HSE06 run on orthorhombic thallium chloride (TlCl) in Cmcm finished: computed VBM–CBM gap = 3.0 eV; vs lab value: TlCl (cubic, Pm-3m): band gap 3.2 eV
HSE06 run on foordite tin niobate finished: computed VBM–CBM gap = 2.5 eV; vs lab value: optical gap 2.33 eV (roughly, with about 2.45 eV in most powders from a flux, at an unstated temperature, by diffuse reflectance)
r2SCAN+rVV10 run on tetragonal CuCdGaS3 in P-4 finished: computed VBM–CBM gap = 0.9 eV
r²SCAN run on CePt2Be2N in I4/mmm finished: computed VBM–CBM gap = 0.0 eV
r2SCAN+rVV10 run on orthorhombic chromium vanadate finished: computed VBM–CBM gap = 2.0 eV; vs lab value: optical gap 2.62 eV (from a Tauc plot for direct transitions, at room temperature, by optical absorption, on a pressed polycrystalline pellet)
DD-r2SCANH run on orthorhombic Tb3GaO6 in Cmc21 (remark: 4f levels left out) finished: computed VBM–CBM gap = 6.5 eV
DD-r2SCANH with spin-orbit coupling run on tetragonal AgCuAl2S4 in I-42m finished: computed VBM–CBM gap = 3.1 eV
r²SCAN run on tetragonal LaPdGa6 in P4/mmm finished: computed VBM–CBM gap = 0.0 eV
G0W0 with spin-orbit coupling run on MgHgSn2P4 in I-4 finished: computed VBM–CBM gap = 1.4 eV
r2SCAN+rVV10 run on cubic Bi3InO6 in Ia-3 finished: computed VBM–CBM gap = 2.6 eV
r²SCAN run on hexagonal Nb2Co3Ga in P63/mmc finished: computed VBM–CBM gap = 0.0 eV
r²SCAN run on tetragonal CeCoIn5 in P4/mmm finished: computed VBM–CBM gap = 0.0 eV; vs lab value: band gap 0 eV (a metal, no gap)
HSE06 run on Ta2Sb4O11 in P-1 finished: computed VBM–CBM gap = 3.9 eV
HSE06 run on BaMg(CO3)2 in R-3c finished: computed VBM–CBM gap = 6.4 eV
HSE06 run on KCu3Te2 in C2/m finished: computed VBM–CBM gap = 1.1 eV
HSE06 run on orthorhombic GeSeS in I212121 finished: computed VBM–CBM gap = 2.9 eV